Simulation summary

Formula, Symmetry, System, Method, Volume per atom [Å3/atom], lab value
ordered Sn0.5Ge0.5S0.5Se1.5, "P2_1/m, No. 11", -, rev-vdW-DF2, 23.9, -
potassium cadmium germanide K2CdGe, "Cmcm, No. 63", at 2 GPa, DFT-HSE06, 31.3, -
La1 O1 S1, "Cmce, No. 64", -3.6% biaxial strain in the (010) plane, PBEsol+D3(BJ), 17.7, unstrained La1 O1 S1 (Cmce): volume 19.43 Å³/atom (diffraction)
C24H15F6O8PTe8, P-1, -, rVV10, 13.2, -
wolframite indium niobate, -, +0.8% uniaxial strain along [100], DFT-r2SCAN, 12.1, unstrained InNbO4 (P2/c): volume 11.96 Å³/atom (diffraction)
Cd2SiGeO6, R3, -, DFT-HSE06, 10.9, -
MgBe2S3, Cc, -, optB86b-vdW, 16.9, -
calcium zinc oxide Ca4ZnO5, "I4, No. 79", -, DFT-r2SCAN, 13.1, -